First-principles data

monoclinic Ag2AsGe4Sb5 (Cm) by PBEsol -> volume 28.4 Å³ per atom
RbMgAs (P4/nmm), on the lattice of RbMgP by BLYP -> calculated band gap 1.01 eV
BaZnBO3F (P-6) by MS1 -> volume 13.9 Å³ per atom; vs measured: volume 13.59 Å³/atom (diffraction)
orthorhombic tantalum disilicide (Cmcm) by rev-vdW-DF2 -> formation energy -0.21 eV per atom; vs measured: TaSi2 (P6222): formation enthalpy -119.2 kJ/mol (298 K)
BaMgAu2Zn (I-4m2) by MACE-MPA-0 (machine-learned potential) (remark: without LO-TO splitting) -> highest zone-center phonon 206 cm⁻¹
orthorhombic HORb (Cmc21) by LDA -> volume 14.1 Å³ per atom
monoclinic As2Cd2GeP2Si (C2) by PBEsol -> hole mass (harmonic mean over directions) 0.148 m_e, shear modulus (Hill average) 34.19 GPa, Young's modulus (Hill average) 88.27 GPa, highest zone-centre vibration of the computed cell 445.9 cm⁻¹, energy of mixing from Cd2GeSiP4 and Cd2GeSiAs4 in the I-4 structure 5.939 meV/atom, Poisson's ratio (Hill average) 0.291
hexagonal Br2HY (P63/mmc) by PET-MAD-S 1.6+D3(BJ) (machine-learned potential) (remark: without LO-TO splitting) -> highest zone-center phonon 1162 cm⁻¹
trigonal SrSnV2O8 (strontium tin vanadium oxide) (P-3m1) by HSE06 -> calculated smallest direct gap 4.986 eV
hexagonal BaCF2O3Zn (P63/m) by r2SCAN+D4 -> formation energy -2.61 eV per atom
orthorhombic Cl4GeNa2 (Cmmm) by LDA -> electron effective mass 0.62 electron masses
SrCaBr2 (R-3m), -3% uniaxial strain along [1-100] by PBEsol -> volume 37.3 Å³ per atom
WS3 (P4/ncc) by PBEsol -> volume 24.1 Å³ per atom
monoclinic PbCdSn2S4 (lead cadmium tin sulfide) (P2/m) by PBEsol (remark: without LO-TO splitting) -> highest zone-center phonon 244 cm⁻¹
trigonal NaAgTiF6 (sodium silver titanium fluoride) (P312) by HSE06 -> volume 15.3 Å³ per atom
Al3BSb2As2 (Amm2) by LDA -> volume 22.7 Å³ per atom
monoclinic Mg2NiN2 (magnesium nickel nitride) (C2/m), +3% biaxial strain in the (001) plane by PBEsol (remark: without LO-TO splitting) -> highest zone-center phonon 720 cm⁻¹
2H-YCuO2 (P63/mmc), -1% biaxial strain in the (0001) plane by r2SCAN -> lattice constant a 3.498 Å, lattice constant c 11.40 Å, density 5.070 g/cm³, mean distance to the nearest neighbour 1.925 Å, shortest distance from O to its first shell of neighbours 1.810 Å, longest distance from O to its first shell of neighbours 1.810 Å; vs measured: unstrained YCuO2 (P63/mmc): a = 3.522, c = 11.42 Å (powder)
rhombohedral AgTaCl6 (silver tantalum chloride) (R-3), +1.5% biaxial strain in the (0001) plane, other dimensions held by HSE06 (remark: without LO-TO splitting) -> highest zone-center phonon 379 cm⁻¹
orthorhombic CHfNTa (Pmma) by SCAN -> formation energy -1.09 eV per atom
CsK3Au2BiSb (Pm) by r2SCAN -> mean distance from Sb to its 2 nearest neighbours 2.661 Å, mean distance from Bi to its 2 nearest neighbours 2.745 Å
rhombohedral molybdenum hemicarbide (R-3m) by GAM -> density of states within about 0.2 eV of the Fermi level 0.517 states/eV per atom, mean Fermi velocity 5.533 10⁵ m/s, Drude plasma energy (mean over directions) 6.081 eV, Drude plasma energy (in the basal plane) 6.569 eV, Drude plasma energy (along c) 4.961 eV, resistivity times mean free path, ρλ (mean over directions) 8.231 10⁻¹⁶ Ω m²
tetragonal Mg2SeTe3Zn2 (P-4m2) by vdW-DF -> formation energy -0.78 eV per atom
wurtzite GaP (P63mc), -1.5% biaxial strain in the (10-10) plane by r2SCAN -> energy relative to the unstrained cell 5.751 meV/atom, mean in-plane stress, positive in tension -3.093 GPa
tetragonal LaNaOSe (P4/nmm), on the lattice of LaAgOSe by DD-RSH-CAM -> calculated band gap 4.49 eV
orthorhombic YScAg2S4 (yttrium scandium silver sulfide) (Cmm2) by PET-MAD-S 1.6 (machine-learned potential) -> formation energy -1.51 eV per atom
Na2HgSiTe4 (I-42m) by r2SCAN -> volume 35.6 Å³ per atom
rhombohedral ordered Si0.3Ge0.7 (R3m) by r2SCAN+SOC -> calculated smallest direct gap 0.682 eV
monoclinic YAgSn2S4 (yttrium silver tin sulfide) (P2/m), +1% uniaxial strain along [001] by DD-r2SCANH -> calculated band gap 1.28 eV
post-perovskite calcium metastannate, -2% uniaxial strain along [100] by PBEsol -> volume 12.0 Å³ per atom; vs measured: unstrained CaSnO3 (Pm-3m): volume 10.97 Å³/atom (diffraction)
RuRh2Ga3 (P4/mmm) by HISS -> volume 13.2 Å³ per atom
Cs2ZnF5 (P4/mmm) by MS-B86bl -> formation energy -2.16 eV per atom